P1 V3 [Pm$\bar{3}$n] by GGA-PBEsol -> mean atomic volume 12 Å^3/atom
B2 PdCu by r²SCAN -> lattice parameter a 2.979 Å; vs expt.: a = 3.004 Å (CsCl type)
zinc-blende BAs, Mn-for-B substitution, 1/27 substitution by r²SCAN+rVV10 -> calculated maximum bandgap in the neighbourhood of the Fermi energy 0.233 eV, calculated energy of the lowest unoccupied state relative to the highest occupied state 0.000 eV; vs expt.: undoped BAs (cubic (zinc blende), F-43m): band gap = 1.82 eV (single crystal, 300 K, UV-visible absorption)
MnPdNiGa [I-4m2], (100) surface, 5.7 Å film by MGGAC -> DOS within ~0.2 eV of E$_{F}$ 0.545 states/eV per atom, spin polarisation in the vicinity of the Fermi level -19.34 %, maximum local spin moment 4.344 μ_B
Si6 V1 W2(010) surface [Immm], slab thickness = 15.6 Å by PET-OMat-S (machine-learned potential) -> surface energy 2.3 J m⁻²
Ag1 La4 Pt3 [Pmm2], Mg-for-Ag substitution, 1/4 substitution by r²SCAN -> DOS within ~0.4 eV of E$_{F}$ 0.784 states/eV per atom
ZrTeS4 [P2/m], sheet, 1 layer by r²SCAN+rVV10 (remark: doubtful) -> CBM effective mass 0.22 mₑ
Al1 C1 Nb1(110) surface [P4/nmm], slab thickness = 6.6 Å by r²SCAN -> mean nearest-neighbour distance 2.072 Å, slab thickness between the outermost nuclei 4.652 Å, separation of the closest pair of atoms 2.011 Å
AuSn3Sb2 [I4/mmm] by r²SCAN+SOC -> DOS within ~0.4 eV of E$_{F}$ 0.433 states/eV per atom
Hf1 O8 Ti2 W1, thin film exposing the (100) face, ~10 Å thick ({100} of the parent tetragonal lattice), outermost O replaced by Se by HSE -> magnetic moment 0.2 μB/atom
Cu1 Ni1 Y1 Zn1(11$\bar{2}$0) surface [R3m], slab thickness = 8.3 Å by r²SCAN -> DOS within ~0.2 eV of E$_{F}$ 0.579 states/eV per atom
kesterite Cu2ZnGeS4 [I-4], Pt substituting for Zn, 1 in 5 by MACE-MPA-0 (machine-learned potential) -> substitution energy E$_{sub}$ 1.6 eV
Ga4 In2 P3 Sb3 [P3m1], neutral Sb-on-In antisite defect (next to 3 P and 1 Sb), 48-atom cell, chemical potentials of the pure elements by optPBE-vdW (remark: doubtful: it includes the strain energy of another functional's geometry) -> defect formation energy 1.9 eV
MoNi2Zn [P4/mmm], (110) surface, 7.4 Å film by r²SCAN -> calculated bandgap energy 0.0 eV
Cd1 O3 Zn2 [Cmc2$_{1}$] by HSE -> calculated bandgap energy 1.9 eV
Al1 Au2 Ca1(11$\bar{2}$0) surface [R$\bar{3}$m], slab thickness = 8.9 Å by GGA-PBEsol -> vacuum work function 4.0 eV
Ir1 Rh1 Sr6 [Amm2], neutral Sr vacancy (site 3 of 4), 24-atom host supercell by r²SCAN -> maximum host-atom displacement Δr$_{max}$ 0.539 Å
Mg2 Pt1 Si1 Sr1(100) surface [I4mm], slab thickness = 6.6 Å by GGA-PBEsol -> surface energy 1.1 J m⁻²
AuGa [P63/mmc], (11-20) surface, 9.6 Å film by r²SCAN+SOC -> vacuum work function 4.5 eV
Ag1 F12 Sb2 [P$\bar{1}$], atomically thin sheet, number of layers: 1 by r²SCAN+D3(BJ) -> DOS within ~0.2 eV of E$_{F}$ 0.339 states/eV per atom
Ca4H3F5 [P-43m] by r²SCAN -> E$_{f}$ -2.9 eV per atom
Al2 O5 V1(001) surface [Cmcm], slab thickness = 14.3 Å by HSE (remark: doubtful: it includes the strain energy of another functional's geometry) -> surface energy 0.9 J m⁻²
Si2 Ti1 Zr2(100) surface [P4/mbm], slab thickness = 13.6 Å by HSE (remark: doubtful: it includes the strain energy of another functional's geometry) -> surface energy 2.5 J m⁻²
Mg4La5Al [P4/mmm] by GGA-PBEsol (remark: without LO-TO splitting) -> ω$_{max}$(Γ) 206 cm⁻¹
S1 Sn1(100) surface [P4/nmm], slab thickness = 10.4 Å by r²SCAN -> VBM depth below vacuum 5.0 eV; vs expt.: S1 Sn1 (Pnma): ionisation energy = 4.71 eV (single crystal, (100) face, XPS valence band edge and secondary electron cutoff)
W2Ru2Cu3Ni [Fmmm] by HSE -> calculated bandgap energy 0.0 eV
Bi2 Cs4 Cu1 K1 [R$\bar{3}$m] by GGA-PBEsol (remark: doubtful: the gap is so narrow that the bands may be inverted) -> CBM effective mass 0.16 mₑ
CsKSb3 [Fmmm], Sr substituting for K, 1 in 6 by OFR2 (remark: doubtful: it includes the strain energy of another functional's geometry) -> substitution energy E$_{sub}$ -0.9 eV
S1 Zn1 [Cm], Se-for-Zn substitution (site 2 of 5), 1/15 substitution by HSE -> substitution energy E$_{sub}$ 4.1 eV
La2SnO5 [Pbam], (100) surface, 9.8 Å film by r²SCAN -> surface energy 0.9 J m⁻²
Mn1 Se4 Ti1 V1 [P1], Cd-for-Ti substitution, 1/4 substitution by r²SCAN+rVV10 (remark: doubtful: it includes the strain energy of another functional's geometry) -> substitution energy E$_{sub}$ 3.0 eV
Ge1 Hf2 [I4/mcm], Ta-for-Hf substitution, 1/16 substitution by MS2 -> DOS within ~0.4 eV of E$_{F}$ 0.416 states/eV per atom